First-principles data

orthorhombic TiWCo5RuAl4 [Pmmm] by r²SCAN (remark: doubtful: it includes the strain energy of another functional's geometry) => E_f -0.4 eV/atom
tetragonal BeRuSi [I4mm] by SevenNet-l3i5+D3(BJ) (machine-learned potential) => E_f -0.6 eV/atom
cubic Be4FeGe [F-43m] by BEEF-vdW => E_f 0.0 eV/atom
orthorhombic ordered AlAs0.5Sb0.5 [Aem2] by PBEsol+D3(BJ) (remark: doubtful: it includes the strain energy of another functional's geometry) => E_f -0.2 eV/atom
tetragonal MgB2SiN4 [I-42m] by SevenNet-0 (machine-learned potential) => E_f -0.8 eV/atom
BaIn2B2O7 [Cmcm] by r²SCAN+rVV10 (remark: doubtful: it includes the strain energy of another functional's geometry) => E_f -2.4 eV/atom
CaCu4P2 [Cmmm] by MS-PBEl (remark: doubtful: it includes the strain energy of another functional's geometry) => E_f -0.4 eV/atom
WSe2 [P21/m] by rev-vdW-DF2 => E_f -0.4 eV/atom [experimental value: WSe2 (P63/mmc): formation enthalpy -190 kJ/mol, or -0.64 eV per atom (at 298 K)]
orthorhombic Ca2In [Pnma] by PBEsol+D3(BJ) (remark: doubtful: it includes the strain energy of another functional's geometry) => E_f -0.4 eV/atom
cubic SnO2 [Fd-3m] by MACE-MPA-0 (machine-learned potential) => E_f -1.6 eV/atom [experimental value: SnO2 (P42/mnm): formation enthalpy -577.6 kJ/mol (298 K)]
monoclinic RbAlP [C2/m] by r²SCAN => E_f -0.6 eV/atom
CoCu4Al7 [Cmm2] by GGA-PBEsol => E_f -0.1 eV/atom
hexagonal Ti3Cu2In3 [P-62m] by r²SCAN => E_f -0.2 eV/atom
rhombohedral CdCrF6 [R-3] by r²SCAN-L (remark: doubtful: it includes the strain energy of another functional's geometry) => E_f -2.5 eV/atom
epsilon-Co3N, FM by LAK (remark: doubtful: it includes the strain energy of another functional's geometry) => E_f 0.3 eV/atom
monoclinic InSbS [C2/m] by HSE06+D3(BJ) => E_f -0.4 eV/atom
Sc2TeSe [R3m], R3m order with 55% unlike pairs by GGA-PBEsol => E_f -1.4 eV/atom
tetragonal CTe2 [P42/mnm] by PET-OMat-S+D3(BJ) (machine-learned potential) => E_f 1.2 eV/atom
Sn2Si11C [Imm2] by PET-OMat-S (machine-learned potential) => E_f 0.2 eV/atom
tetragonal MnCo2Al [P42/mmc] by r²SCAN => E_f -0.3 eV/atom [experimental value: MnCo2Al (alloy, Pm-3m): formation enthalpy -0.2861 eV/atom (298 K, high-temperature direct synthesis calorimetry)]
rhombohedral Ca2Rh3Pt [R-3m] by MS2 (remark: doubtful: it includes the strain energy of another functional's geometry) => E_f -0.5 eV/atom
tetragonal CaRu2BSi2 [P4/mmm] by r²SCAN => E_f -0.6 eV/atom
AuPd4In [Cmmm] by HSE (remark: doubtful: it relaxed to a cell whose proportions differ from the given one's by over 8%) => E_f -0.4 eV/atom
cubic Ba3IrO6 [Fm-3m] by r²SCAN => E_f -2.2 eV/atom
In7AlSb8 [Amm2] by r²SCAN+D3(BJ) => E_f -0.2 eV/atom
rhombohedral Lu3Fe2Co6Ni [R-3m] by WC (remark: doubtful: it includes the strain energy of another functional's geometry) => E_f -0.2 eV/atom
cubic NaCaSb [F-43m] by N12 => E_f -0.6 eV/atom
trigonal ReNb2S3Se3 [P3m1] by r²SCAN+rVV10 (remark: doubtful: it includes the strain energy of another functional's geometry) => E_f -0.8 eV/atom
tetragonal Ru3Ag2Cu2 [I4mm] by SevenNet-0 (machine-learned potential) => E_f 0.3 eV/atom
tetragonal CoNi7Si2 [I4/mmm] by MACE-MPA-0 (machine-learned potential) (remark: not the ground state) => E_f -0.2 eV/atom
monoclinic Rb2AsGeH [P21/m] by LDA => E_f -0.4 eV/atom
trigonal Hf3MoS5Te3 [P3m1] by MS-PBEl (remark: doubtful: it includes the strain energy of another functional's geometry) => E_f -1.0 eV/atom